- tetragonal LaAuAl₃ in #107: r2SCAN meta-GGA heat of formation -0.7 eV per atom
- orthorhombic Cd₂AlCl₅ in #23: r2SCAN, of the electrons alone birefringence 0.323, n 1.780
- orthorhombic Li₃NbO₄ in #63: r2SCAN meta-GGA heat of formation -2.6 eV per atom
- cubic BiAuS₂ in #227: r2SCAN+D4 ρ 9.05 g/cm3, E_hull (compound itself excluded from the hull) 216 meV atom⁻¹
- ZnHfF6 in R-3: r2SCAN meta-GGA average volume per atom 14 Å³ per atom
- Mo3Sb4Te2S6 in P-6m2: DFT (PBEsol) calculated bandgap energy 0.0 eV
- hexagonal K₃Na₂Hg₃ in #193: r2SCAN+rVV10 magnetization M 0.0 μB per atom
- tetragonal CaNi₂SiP in #107: r2SCAN meta-GGA ρ 4.95 g/cm3, E_hull (compound itself excluded from the hull) 25 meV atom⁻¹, crystal binding energy relative to isolated atoms 4.70 eV per atom, density of states at the Fermi level 0.58 per eV per atom
- Sc2Te3 in Immm: r2SCAN+rVV10 average volume per atom 30 Å³ per atom; vs lab value: Sc2Te3 (Fddd): volume = 29.41 Å³/atom (298 K, diffraction)
- monoclinic BiNbO₄ in #15: HSE06 hybrid DFT calculated min. direct gap 3.81 eV, calculated Eg (with SOC) 3.43 eV; vs lab value: BiNbO4 (P-1): band gap = 3.36 eV (powder, diffuse reflectance); BiNbO4 (phase not stated): band gap = 3.5 eV
- hexagonal KZnSb in #194: HSE06 hybrid DFT calculated min. direct gap 1.33 eV
- orthorhombic Ba₂NiTiO₅ in #47: HSE06 hybrid DFT calculated min. direct gap 2.67 eV
- orthorhombic YBiMoO₆ in #29: r2SCAN meta-GGA average volume per atom 14 Å³ per atom
- orthorhombic SrAgO₂ in #63: r2SCAN+rVV10 ρ 6.05 g/cm3, E_hull (compound itself excluded from the hull) 77 meV atom⁻¹, crystal binding energy relative to isolated atoms 4.34 eV per atom
- trigonal Hg₂BrF₃ in #156: r2SCAN+D4 heat of formation -1.3 eV per atom
- cubic Y₂TcH₆ in #225: phonons alone in r2SCAN, at 300 K electronic mean free path ℓ at T = 300 K calculated with r²SCAN 1.8 nm